Calculated properties

crystal & space group & case & functional & result & observed \\
\hline
Cr₂CeB₆ & Immm & - & PBEsol, harmonic & lowest Γ-point optical phonon frequency (PBEsol, negative if imaginary) 176 cm-1; PBEsol wavenumber of the highest mode at q = 0 with no LO-TO correction 915 cm-1; lowest cell-doubling zone-boundary phonon frequency from PBEsol (imaginary frequencies given as negative) 123 cm-1; PBEsol frequency of the most unstable phonon mode (negative, or 0 if no mode is unstable) 0 cm-1; highest phonon frequency calculated with PBEsol 922 cm-1; centroid of the PBEsol phonon density of states 504 cm-1 & - \\
LiSmC₂O₆ & R3̄ & - & PBEsol, harmonic & lowest Γ-point optical phonon frequency (PBEsol, negative if imaginary) -11 cm-1; PBEsol wavenumber of the highest mode at q = 0 with no LO-TO correction 1430 cm-1; lowest cell-doubling zone-boundary phonon frequency from PBEsol (imaginary frequencies given as negative) -72 cm-1; PBEsol frequency of the most unstable phonon mode (negative, or 0 if no mode is unstable) -72 cm-1; highest phonon frequency calculated with PBEsol 1540 cm-1 & - \\
wolframite-type MoNiO₄ & - & - & PBEsol, harmonic & lowest Γ-point optical phonon frequency (PBEsol, negative if imaginary) 120 cm-1; PBEsol wavenumber of the highest mode at q = 0 with no LO-TO correction 774 cm-1; lowest cell-doubling zone-boundary phonon frequency from PBEsol (imaginary frequencies given as negative) 45 cm-1; PBEsol frequency of the most unstable phonon mode (negative, or 0 if no mode is unstable) 0 cm-1; highest phonon frequency calculated with PBEsol 785 cm-1; centroid of the PBEsol phonon density of states 380 cm-1 & highest zone-centre phonon 852 cm⁻¹ (polycrystal, 295 K, Raman spectroscopy) \\
TlCdBaH & P4/nmm & - & PBEsol, harmonic & lowest Γ-point optical phonon frequency (PBEsol, negative if imaginary) 27 cm-1; PBEsol wavenumber of the highest mode at q = 0 with no LO-TO correction 710 cm-1; lowest cell-doubling zone-boundary phonon frequency from PBEsol (imaginary frequencies given as negative) -14 cm-1; PBEsol frequency of the most unstable phonon mode (negative, or 0 if no mode is unstable) -14 cm-1; highest phonon frequency calculated with PBEsol 751 cm-1 & - \\
Ru₂LaP₂ & I4/mmm & - & PBEsol, harmonic & lowest Γ-point optical phonon frequency (PBEsol, negative if imaginary) 99 cm-1; PBEsol wavenumber of the highest mode at q = 0 with no LO-TO correction 387 cm-1; lowest cell-doubling zone-boundary phonon frequency from PBEsol (imaginary frequencies given as negative) 55 cm-1; PBEsol frequency of the most unstable phonon mode (negative, or 0 if no mode is unstable) 0 cm-1; highest phonon frequency calculated with PBEsol 392 cm-1; centroid of the PBEsol phonon density of states 222 cm-1 & - \\
ZnRb₂F₆ & Fm3̄m & - & PBEsol, harmonic & lowest Γ-point optical phonon frequency (PBEsol, negative if imaginary) 74 cm-1; PBEsol wavenumber of the highest mode at q = 0 with no LO-TO correction 489 cm-1; lowest cell-doubling zone-boundary phonon frequency from PBEsol (imaginary frequencies given as negative) 37 cm-1; PBEsol frequency of the most unstable phonon mode (negative, or 0 if no mode is unstable) 0 cm-1; highest phonon frequency calculated with PBEsol 496 cm-1; centroid of the PBEsol phonon density of states 200 cm-1 & - \\
BaCsI₃ & P4/nmm & - & PBEsol, harmonic & lowest Γ-point optical phonon frequency (PBEsol, negative if imaginary) 25 cm-1; PBEsol wavenumber of the highest mode at q = 0 with no LO-TO correction 101 cm-1; lowest cell-doubling zone-boundary phonon frequency from PBEsol (imaginary frequencies given as negative) 12 cm-1; PBEsol frequency of the most unstable phonon mode (negative, or 0 if no mode is unstable) 0 cm-1; highest phonon frequency calculated with PBEsol 109 cm-1; centroid of the PBEsol phonon density of states 60 cm-1 & - \\
Zr2B2S & P63/mmc & - & PBEsol, harmonic & lowest Γ-point optical phonon frequency (PBEsol, negative if imaginary) 115 cm-1; PBEsol wavenumber of the highest mode at q = 0 with no LO-TO correction 682 cm-1; lowest cell-doubling zone-boundary phonon frequency from PBEsol (imaginary frequencies given as negative) 66 cm-1; PBEsol frequency of the most unstable phonon mode (negative, or 0 if no mode is unstable) 0 cm-1; highest phonon frequency calculated with PBEsol 690 cm-1; centroid of the PBEsol phonon density of states 378 cm-1 & - \\
Na2GeWN4 & Pmn21 & - & PBEsol, harmonic & lowest Γ-point optical phonon frequency (PBEsol, negative if imaginary) 98 cm-1; PBEsol wavenumber of the highest mode at q = 0 with no LO-TO correction 1002 cm-1; lowest cell-doubling zone-boundary phonon frequency from PBEsol (imaginary frequencies given as negative) -8 cm-1; highest phonon frequency calculated with PBEsol 1020 cm-1 & - \\
Bi₂CsClF₆ & P3̄m1 & - & PBEsol, harmonic & lowest Γ-point optical phonon frequency (PBEsol, negative if imaginary) -46 cm-1; PBEsol wavenumber of the highest mode at q = 0 with no LO-TO correction 476 cm-1; lowest cell-doubling zone-boundary phonon frequency from PBEsol (imaginary frequencies given as negative) -55 cm-1; PBEsol frequency of the most unstable phonon mode (negative, or 0 if no mode is unstable) -55 cm-1; highest phonon frequency calculated with PBEsol 477 cm-1 & - \\
AuScSi & P6̄m2 & element: Au & PBEsol, harmonic & lowest Γ-point optical phonon frequency (PBEsol, negative if imaginary) 88 cm-1; PBEsol wavenumber of the highest mode at q = 0 with no LO-TO correction 330 cm-1; lowest cell-doubling zone-boundary phonon frequency from PBEsol (imaginary frequencies given as negative) 64 cm-1; PBEsol frequency of the most unstable phonon mode (negative, or 0 if no mode is unstable) 0 cm-1; highest phonon frequency calculated with PBEsol 381 cm-1; centroid of the PBEsol phonon density of states 196 cm-1 & - \\
LaSr₂N₂ & P3̄m1 & - & PBEsol, harmonic & lowest Γ-point optical phonon frequency (PBEsol, negative if imaginary) -50 cm-1; PBEsol wavenumber of the highest mode at q = 0 with no LO-TO correction 446 cm-1; lowest cell-doubling zone-boundary phonon frequency from PBEsol (imaginary frequencies given as negative) -50 cm-1; PBEsol frequency of the most unstable phonon mode (negative, or 0 if no mode is unstable) -50 cm-1; highest phonon frequency calculated with PBEsol 447 cm-1 & - \\
NaCaYF6 & P3 & - & PBEsol, harmonic & lowest Γ-point optical phonon frequency (PBEsol, negative if imaginary) 76 cm-1; PBEsol wavenumber of the highest mode at q = 0 with no LO-TO correction 424 cm-1; lowest cell-doubling zone-boundary phonon frequency from PBEsol (imaginary frequencies given as negative) 77 cm-1; PBEsol frequency of the most unstable phonon mode (negative, or 0 if no mode is unstable) 0 cm-1; highest phonon frequency calculated with PBEsol 465 cm-1; centroid of the PBEsol phonon density of states 254 cm-1 & - \\
ScZn2 & P6/mmm & element: Zn & PBEsol, harmonic & lowest Γ-point optical phonon frequency (PBEsol, negative if imaginary) 116 cm-1; PBEsol wavenumber of the highest mode at q = 0 with no LO-TO correction 227 cm-1; lowest cell-doubling zone-boundary phonon frequency from PBEsol (imaginary frequencies given as negative) -16 cm-1; PBEsol frequency of the most unstable phonon mode (negative, or 0 if no mode is unstable) -16 cm-1; highest phonon frequency calculated with PBEsol 264 cm-1 & - \\
PbGeTeO₆ & P312 & element: Te & PBEsol, harmonic & lowest Γ-point optical phonon frequency (PBEsol, negative if imaginary) 79 cm-1; PBEsol wavenumber of the highest mode at q = 0 with no LO-TO correction 673 cm-1; lowest cell-doubling zone-boundary phonon frequency from PBEsol (imaginary frequencies given as negative) 45 cm-1; PBEsol frequency of the most unstable phonon mode (negative, or 0 if no mode is unstable) 0 cm-1; highest phonon frequency calculated with PBEsol 693 cm-1; centroid of the PBEsol phonon density of states 363 cm-1 & - \\
CaLaTc4Si4 & P4/mmm & - & PBEsol, harmonic & lowest Γ-point optical phonon frequency (PBEsol, negative if imaginary) 88 cm-1; PBEsol wavenumber of the highest mode at q = 0 with no LO-TO correction 396 cm-1; lowest cell-doubling zone-boundary phonon frequency from PBEsol (imaginary frequencies given as negative) 44 cm-1; PBEsol frequency of the most unstable phonon mode (negative, or 0 if no mode is unstable) 0 cm-1; highest phonon frequency calculated with PBEsol 396 cm-1; centroid of the PBEsol phonon density of states 224 cm-1 & - \\
CuZr₂H & I4̄m2 & - & PBEsol, harmonic & lowest Γ-point optical phonon frequency (PBEsol, negative if imaginary) 119 cm-1; PBEsol wavenumber of the highest mode at q = 0 with no LO-TO correction 1247 cm-1; lowest cell-doubling zone-boundary phonon frequency from PBEsol (imaginary frequencies given as negative) -39 cm-1; PBEsol frequency of the most unstable phonon mode (negative, or 0 if no mode is unstable) -39 cm-1; highest phonon frequency calculated with PBEsol 1256 cm-1 & - \\
PtSe2 & Fd-3m & - & PBEsol, harmonic & lowest Γ-point optical phonon frequency (PBEsol, negative if imaginary) 68 cm-1; PBEsol wavenumber of the highest mode at q = 0 with no LO-TO correction 225 cm-1; lowest cell-doubling zone-boundary phonon frequency from PBEsol (imaginary frequencies given as negative) 30 cm-1; PBEsol frequency of the most unstable phonon mode (negative, or 0 if no mode is unstable) 0 cm-1; highest phonon frequency calculated with PBEsol 227 cm-1; centroid of the PBEsol phonon density of states 164 cm-1 & - \\
CsHoCdTe3 & Cmcm & element: Cs & PBEsol, harmonic & lowest Γ-point optical phonon frequency (PBEsol, negative if imaginary) 26 cm-1; PBEsol wavenumber of the highest mode at q = 0 with no LO-TO correction 167 cm-1; lowest cell-doubling zone-boundary phonon frequency from PBEsol (imaginary frequencies given as negative) 13 cm-1; PBEsol frequency of the most unstable phonon mode (negative, or 0 if no mode is unstable) 0 cm-1; highest phonon frequency calculated with PBEsol 171 cm-1; centroid of the PBEsol phonon density of states 86 cm-1 & - \\
TaTi₂Ge₂ & P4/mbm & element: Ge & PBEsol, harmonic & lowest Γ-point optical phonon frequency (PBEsol, negative if imaginary) 85 cm-1; PBEsol wavenumber of the highest mode at q = 0 with no LO-TO correction 335 cm-1; lowest cell-doubling zone-boundary phonon frequency from PBEsol (imaginary frequencies given as negative) 76 cm-1; PBEsol frequency of the most unstable phonon mode (negative, or 0 if no mode is unstable) 0 cm-1; highest phonon frequency calculated with PBEsol 346 cm-1; centroid of the PBEsol phonon density of states 207 cm-1 & - \\
ZrPdSb & P63mc & element: Sb & PBEsol, harmonic & lowest Γ-point optical phonon frequency (PBEsol, negative if imaginary) 70 cm-1; PBEsol wavenumber of the highest mode at q = 0 with no LO-TO correction 196 cm-1; lowest cell-doubling zone-boundary phonon frequency from PBEsol (imaginary frequencies given as negative) 58 cm-1; PBEsol frequency of the most unstable phonon mode (negative, or 0 if no mode is unstable) 0 cm-1; highest phonon frequency calculated with PBEsol 212 cm-1; centroid of the PBEsol phonon density of states 129 cm-1 & - \\
tetragonal ErPO₄ & - & - & PBEsol, harmonic & lowest Γ-point optical phonon frequency (PBEsol, negative if imaginary) 114 cm-1; PBEsol wavenumber of the highest mode at q = 0 with no LO-TO correction 1045 cm-1; lowest cell-doubling zone-boundary phonon frequency from PBEsol (imaginary frequencies given as negative) 60 cm-1; PBEsol frequency of the most unstable phonon mode (negative, or 0 if no mode is unstable) 0 cm-1; highest phonon frequency calculated with PBEsol 1167 cm-1; centroid of the PBEsol phonon density of states 469 cm-1 & highest zone-centre phonon 1060 cm⁻¹ (single crystal, 295 K, polarised Raman scattering) \\
antiperovskite BiCa₃N & Pm3̄m & element: N, at: R & PBEsol, harmonic & lowest Γ-point optical phonon frequency (PBEsol, negative if imaginary) 103 cm-1; PBEsol wavenumber of the highest mode at q = 0 with no LO-TO correction 300 cm-1; lowest cell-doubling zone-boundary phonon frequency from PBEsol (imaginary frequencies given as negative) 65 cm-1; PBEsol frequency of the most unstable phonon mode (negative, or 0 if no mode is unstable) 0 cm-1; highest phonon frequency calculated with PBEsol 450 cm-1; centroid of the PBEsol phonon density of states 193 cm-1 & - \\
TaH₂ & P6₃mc & - & PBEsol, harmonic & lowest Γ-point optical phonon frequency (PBEsol, negative if imaginary) 121 cm-1; PBEsol wavenumber of the highest mode at q = 0 with no LO-TO correction 1532 cm-1; lowest cell-doubling zone-boundary phonon frequency from PBEsol (imaginary frequencies given as negative) 81 cm-1; PBEsol frequency of the most unstable phonon mode (negative, or 0 if no mode is unstable) 0 cm-1; highest phonon frequency calculated with PBEsol 1560 cm-1; centroid of the PBEsol phonon density of states 871 cm-1 & - \\
NiTi₄H₅ & I4̄m2 & element: H & PBEsol, harmonic & lowest Γ-point optical phonon frequency (PBEsol, negative if imaginary) 117 cm-1; PBEsol wavenumber of the highest mode at q = 0 with no LO-TO correction 1414 cm-1; lowest cell-doubling zone-boundary phonon frequency from PBEsol (imaginary frequencies given as negative) -57 cm-1; PBEsol frequency of the most unstable phonon mode (negative, or 0 if no mode is unstable) -57 cm-1; highest phonon frequency calculated with PBEsol 1420 cm-1 & - \\
SnNaP & R3m & element: Na & PBEsol, harmonic & lowest Γ-point optical phonon frequency (PBEsol, negative if imaginary) 93 cm-1; PBEsol wavenumber of the highest mode at q = 0 with no LO-TO correction 310 cm-1; lowest cell-doubling zone-boundary phonon frequency from PBEsol (imaginary frequencies given as negative) 33 cm-1; PBEsol frequency of the most unstable phonon mode (negative, or 0 if no mode is unstable) 0 cm-1; highest phonon frequency calculated with PBEsol 321 cm-1; centroid of the PBEsol phonon density of states 161 cm-1 & - \\
perovskite MgGeO₃ & Pnma & - & PBEsol, harmonic & lowest Γ-point optical phonon frequency (PBEsol, negative if imaginary) -59 cm-1; PBEsol wavenumber of the highest mode at q = 0 with no LO-TO correction 738 cm-1; lowest cell-doubling zone-boundary phonon frequency from PBEsol (imaginary frequencies given as negative) 73 cm-1; PBEsol frequency of the most unstable phonon mode (negative, or 0 if no mode is unstable) -59 cm-1; highest phonon frequency calculated with PBEsol 778 cm-1 & MgGeO3 (R-3): highest zone-centre phonon 722 cm⁻¹ (powder, Raman and infrared spectroscopy) \\
rock-salt YTe & - & at: X & PBEsol, harmonic & lowest Γ-point optical phonon frequency (PBEsol, negative if imaginary) 177 cm-1; PBEsol wavenumber of the highest mode at q = 0 with no LO-TO correction 177 cm-1; lowest cell-doubling zone-boundary phonon frequency from PBEsol (imaginary frequencies given as negative) -23 cm-1; PBEsol frequency of the most unstable phonon mode (negative, or 0 if no mode is unstable) -23 cm-1; highest phonon frequency calculated with PBEsol 178 cm-1; lowest phonon frequency at the X point (PBEsol, negative values indicate imaginary frequencies) -23 cm-1 & - \\
TaN & P6₃/mmc & - & PBEsol, harmonic & lowest Γ-point optical phonon frequency (PBEsol, negative if imaginary) 122 cm-1; PBEsol wavenumber of the highest mode at q = 0 with no LO-TO correction 674 cm-1; lowest cell-doubling zone-boundary phonon frequency from PBEsol (imaginary frequencies given as negative) 99 cm-1; PBEsol frequency of the most unstable phonon mode (negative, or 0 if no mode is unstable) 0 cm-1; highest phonon frequency calculated with PBEsol 674 cm-1; centroid of the PBEsol phonon density of states 369 cm-1 & - \\
LiSbTeO₆ & P312 & element: Li & PBEsol, harmonic & lowest Γ-point optical phonon frequency (PBEsol, negative if imaginary) 124 cm-1; PBEsol wavenumber of the highest mode at q = 0 with no LO-TO correction 653 cm-1; lowest cell-doubling zone-boundary phonon frequency from PBEsol (imaginary frequencies given as negative) 29 cm-1; PBEsol frequency of the most unstable phonon mode (negative, or 0 if no mode is unstable) 0 cm-1; highest phonon frequency calculated with PBEsol 699 cm-1; centroid of the PBEsol phonon density of states 377 cm-1 & - \\
MoCuBeB2 & I-4m2 & - & PBEsol, harmonic & lowest Γ-point optical phonon frequency (PBEsol, negative if imaginary) 197 cm-1; PBEsol wavenumber of the highest mode at q = 0 with no LO-TO correction 883 cm-1; lowest cell-doubling zone-boundary phonon frequency from PBEsol (imaginary frequencies given as negative) 92 cm-1; PBEsol frequency of the most unstable phonon mode (negative, or 0 if no mode is unstable) 0 cm-1; highest phonon frequency calculated with PBEsol 883 cm-1; centroid of the PBEsol phonon density of states 404 cm-1 & - \\
Al₂NaKSe₄ & I422 & element: Na & PBEsol, harmonic & lowest Γ-point optical phonon frequency (PBEsol, negative if imaginary) 49 cm-1; PBEsol wavenumber of the highest mode at q = 0 with no LO-TO correction 398 cm-1; lowest cell-doubling zone-boundary phonon frequency from PBEsol (imaginary frequencies given as negative) 36 cm-1; PBEsol frequency of the most unstable phonon mode (negative, or 0 if no mode is unstable) 0 cm-1; highest phonon frequency calculated with PBEsol 423 cm-1; centroid of the PBEsol phonon density of states 167 cm-1 & - \\